| formula | symmetry | case | functional | remark | result | experiment |
|---|---|---|---|---|---|---|
| LuCo3B2 | P6/mmm, no. 191 | - | r2SCAN+D3 | in its own antiferromagnetic order | net magnetization 0.00 μ_B/atom | - |
| L12 FeNi3 | Pm-3m, no. 221 | - | DFT (r2SCAN) | - | G_iso 105 GPa; orientation-averaged Young's modulus 270 GPa; effective isotropic Poisson ratio 0.286; second-order elastic constant C11 296 GPa; second-order elastic constant C12 167 GPa; second-order elastic constant C13 167 GPa | C11 = 246 GPa (298 K), C12 = 148 GPa (298 K) |
| NaInSe2 | R-3m, no. 166 | - | vdW-DF-cx | - | unit-cell parameter a 3.989 Å; unit cell dimension c 20.994 Å | a = 3.972, c = 20.89 Å (powder, X-ray diffraction) |
| Ca4GdO(BO3)3 | Cm, no. 8 | - | vdW-DF3-opt2 | - | average volume per atom 12.4 Å³ per atom | volume = 12.49 Å³/atom (diffraction) |
| L21 Ru2VGe | - | - | HSE06+D3 | in its own antiferromagnetic order | net magnetization 0.00 μ_B/atom | - |
| SbSeI | Pnma, no. 62 | - | B3LYP | it relaxed far from the starting structure; the highest of several in any direction | longitudinal-optical (LO) phonon frequency at the Brillouin zone center 228 cm^-1 | - |
| Heusler Mn2VGa | Fm-3m | - | vdW-DF2 | - | net magnetization 0.49 μ_B/atom | saturation moment per atom = 0.45 μB (polycrystal, 5 K, SQUID VSM magnetisation) |
| Tb3Fe5O12 | Ia-3d | - | HSEsol | 4f levels left out | theoretical band gap 3.02 eV | - |
| KVO3 | Pbcm, no. 57 | - | HSEsol | - | ΔHf -2.44 eV per atom | formation enthalpy = -1170 kJ/mol (orthorhombic) |
| Mo2S3 | P2_1/m, no. 11 | - | HSEsol | - | local spin moment on Mo 0.15 μB | - |
| AlB2-type ZrB2 | - | - | hybrid DFT (HSE06) | - | average volume per atom 10.2 Å³ per atom | volume = 10.18 Å³/atom (diffraction) |
| Ni2B | I4/mcm, no. 140 | - | rVV10 | - | average volume per atom 8.9 Å³ per atom | volume = 8.82 Å³/atom (diffraction) |
| corundum-type Ti2O3 | - | - | PBE0 | in its own antiferromagnetic order | net magnetization 0.00 μ_B/atom | - |
| Li2Pd3B | P4332 | - | revPBE | - | ΔHf -0.46 eV per atom | - |
| D019 Mn3Ge | - | - | HSE06+D3 | - | unit-cell parameter a 5.642 Å; unit cell dimension c 4.465 Å | a = 5.347 Å (D0_19, composition Mn3.4Ge) |
| dolerophanite (Cu2O(SO4)) | - | - | r2SCAN0 | - | unit-cell parameter a 9.353 Å; unit-cell parameter b 6.269 Å; unit cell dimension c 7.625 Å; unit-cell angle β 122.32 degrees | a = 9.37, b = 6.319, c = 7.639 Å (on the paper's own axes) |
| YNiAl2 | Cmcm, no. 63 | - | PBE+D3 | - | ΔHf -0.66 eV per atom | - |
| Ni3Sn-type Sc3In | - | - | r2SCAN+rVV10 | - | unit-cell parameter a 6.379 Å; unit cell dimension c 5.197 Å | a = 6.421, c = 5.183 Å (D0_19) |
| monazite SmPO4 | - | - | revPBE+D3 | - | static k value 11.9 | static permittivity = 11.1 (ceramic, at microwave frequency) |
| monoclinic Nd2Ti2O7 | P2_1, no. 4 | - | DFT (PBE) | - | ΔHf -3.27 eV per atom | - |
| vysotskite (PdS) | - | - | PBE+D3 | - | average volume per atom 17.1 Å³ per atom | volume = 17.07 Å³/atom (diffraction) |
| MgFe2O4 | Imma | - | r2SCAN+D3 | D3 may have made this false; with HSE06's ε∞ | highest Γ-point phonon frequency including LO-TO splitting 751 cm^-1 | - |
| WAl4 | Cm, no. 8 | on the r2SCAN structure | RPA | - | energy of cohesion 4.44 eV per atom | - |
| NdPO4 | P21/c | - | r2SCAN+D4 | - | average volume per atom 12.2 Å³ per atom | volume = 12.14 Å³/atom (diffraction) |
| GdB6 | Pm-3m, no. 221 | - | rev-vdW-DF2 | - | ΔHf -0.47 eV per atom | - |
| YCu | Pm-3m | - | optB86b-vdW | - | unit-cell parameter a 3.448 Å | a = 3.476 Å |
| C15 CeAl2 | - | - | BLYP | - | second-order elastic constant C33 111 GPa; second-order elastic constant C44 34.7 GPa; second-order elastic constant C66 34.7 GPa | - |
| BiCuOSe | P4/nmm, no. 129 | - | PBE+D3 | - | ΔHf -0.68 eV per atom | - |
| tetragonal TlInSe2 | - | - | HSE06, corrected for spin-orbit coupling | - | theoretical band gap 1.04 eV | band gap = 1.21 eV (single crystal, indirect) |
| NaSb | P2_1/c, no. 14 | - | r2SCAN+D3 | - | average volume per atom 28.8 Å³ per atom | volume = 29.80 Å³/atom (diffraction) |
| Cu3Au-type Pd3Sn | - | - | B3LYP | - | average volume per atom 16.9 Å³ per atom | volume = 15.71 Å³/atom (diffraction) |
| CrSb2 | Pnnm, no. 58 | - | DFT (r2SCAN) | - | longitudinal sound speed 4.29 km s⁻¹ | - |